First-principles data

formula  symmetry  case  experiment  functional  remark  result
MgTa2O6  P321  (11-20) surface  -  r2SCAN  may be polar  surface energy 1.6 J/m²
yttrium germanide (Y₂Ge)  P-62m  (10-10) facet  -  BEEF-vdW, on RPBE's structures  -  adsorption energy of O by BEEF-vdW -3.71 eV
TaTe4  P4/mcc  -  -  r²SCAN+rVV10  -  share of the equilibrium shape on {001} 0.0 %
Ti  Fm-3m  -  Ti (P63/mmc): Young's modulus = 110 GPa (annealed); Ti (α (hcp), P63/mmc): shear modulus = 45.6 GPa (293 K)  r2SCAN  -  shear modulus 34 GPa; Young's modulus 90 GPa
CeCrO₆Sb  P-31c  -  -  r²SCAN+U  the magnetic order is undecided  largest atomic moment 2.39 μB; magnetisation 0.00 T; lead of parallel spins over the best other order -1 meV per magnetic atom
niobium oxide (NbO₂)  I4₁/a  nonmagnetic calculation  NbO2 (distorted rutile (alpha), I41/a): bulk modulus = 230 GPa (powder, equation of state from x-ray diffraction)  r2SCAN  -  bulk modulus 229 GPa
Ba3La8SbF32  P1  -  -  PBE0  the magnetic order is undecided  net magnetic moment 0.0 μB per atom
CoCu₂O₂S₂Sr₂  I4/mmm  (105) facet  -  r²SCAN+rVV10  about 0.5 eV less on a face of like energy  semilocal electron affinity 2.42 eV; semilocal ionisation energy 3.77 eV
La3Cu4Si4  Immm  -  -  r2SCAN  -  volume 19 Å³ per atom
Sn3Ge8VTe12  Cm  -  -  HSE06  -  calculated band gap 0.2 eV
Ag₂HgSiTe₄  I-42m  (102) facet  -  r2SCAN  -  adsorption energy of whole H2O in r2SCAN -0.73 eV
intermetallic ThPt₂Zn₄  P4₂/mnm  (110) facet  -  r2SCAN  -  surface energy 1.3 J/m²